DFT results

Crystal, Space group, Case, Method, Remark, Calculated band gap [eV], lab value
C8H10N2O6, P1, -, HSE06+D3, -, 4.42, -
Cs3RbRhO4, Cm, +1.8% shear strain between [010] and [100], DFT (PBEsol), -, 0.30, -
Ca2YTe3, P-3m1, -, HISS, -, 0.00, -
RbLiSe, P4/nmm, "+2.4% uniaxial strain along [100], other dimensions held", PBE0@PBE, -, 4.01, -
WMo2Ni2, I4mm, "-2.4% uniaxial strain along [001], other dimensions held", r2SCAN meta-GGA, -, 0.00, -
PtNi2Cu2Al5, P4mm, -, MS1, -, 0.00, -
BaGd2Se3, C2/m, -0.8% biaxial strain in the (100) plane, HSE06 hybrid DFT, -, 0.00, -
Ta4InSnC2, P-6m2, -, DFT-LDA, -, 0.00, -
Sc2LiAgSe4, Ima2, -, r2SCANh, -, 1.51, -
Ba2CuO2ClBr, I4mm, on the lattice of Sr2CuO2ClBr, DFT (PBEsol), -, 0.00, -
MnFeCo2Ni, Fmm2, "+2.4% biaxial strain in the (001) plane, other dimensions held", vdW-DF2, -, 0.00, -
Pb4SbBr5, C2/m, -, DD-RSH-CAM+SOC, -, 0.94, -
tetragonal BaTiO3, -, +5.4% shear strain between [100] and [001], MN15, -, 5.28, "unstrained BaTiO3 (perovskite, P4mm): band gap = 3.3 eV (approximate)"
CaPt2Au4, I4/mmm, +1.2% uniaxial strain along [110], HSE06 hybrid DFT, -, 0.00, -
ordered Ga0.5In1.5NSb, Pm, +1.2% uniaxial strain along [001], r2SCAN meta-GGA, -, 0.00, -
tetragonal SrTiO3, -, -, PBE0, -, 4.19, "band gap = 3.26 eV (perovskite, single crystal, 3 K, optical absorption)"
Ge2H6O2S, Cmcm, "-2.25% uniaxial strain along [010], other dimensions held", TPSS, -, 3.28, -
C4H12Si, Pnma, -, HISS, -, 7.93, -
HfNiSi3, P2/m, +1.6% biaxial strain in the (100) plane, vdW-DF-cx, -, 0.00, -
SrCaOsH6, F-43m, -, HSE06 hybrid DFT, -, 3.84, -
ordered H3In0.5Ga0.5NF3, Cm, +1% biaxial strain in the (001) plane, mBJ, -, 7.80, -
Sr2LaTaO6, R-3, -, DD-r2SCANH, -, 6.05, -
ordered Sc2Te0.5Se2.5, C2, "+3.6% uniaxial strain along [100], other dimensions held", HSE06 hybrid DFT, -, 1.78, -
LiMgFeO3, Imm2, -, DD-RSH-CAM, -, 5.28, -
Lu3ScGe4, Cm, -1% biaxial strain in the (010) plane, HSE06 hybrid DFT, -, 0.00, -
antiperovskite Sr3SnO, -, +4.5% shear strain between [110] and [001], SOGGA11-X, -, 1.46, -
Li2ZnTi3O8, P213, +0.8% biaxial strain in the (001) plane, DFT (PBEsol), -, 3.23, -
In2Sc3Ga2As7, I4mm, -, vdW-DF-C09, -, 0.00, -
K2CdTiO4, I-4, +1.12% shear strain between [001] and [110], GW (G0W0@r2SCAN), -, 4.66, -
Hg5S2Se2Te, C2/m, on the lattice of Pb5S2Se2Te, HSE06 hybrid DFT, "doubtful: a control may not isolate what it is meant to, or may not be quite as described", 0.00, -
Cr4ZrSe8, P-3m1, no spin, HSE06 hybrid DFT, -, 0.00, -
orthorhombic MnAl6, -, +2.4% shear strain between [001] and [100], HISS, -, 0.00, "unstrained MnAl6 (Cmcm): band gap = 0 eV (metallic, no gap)"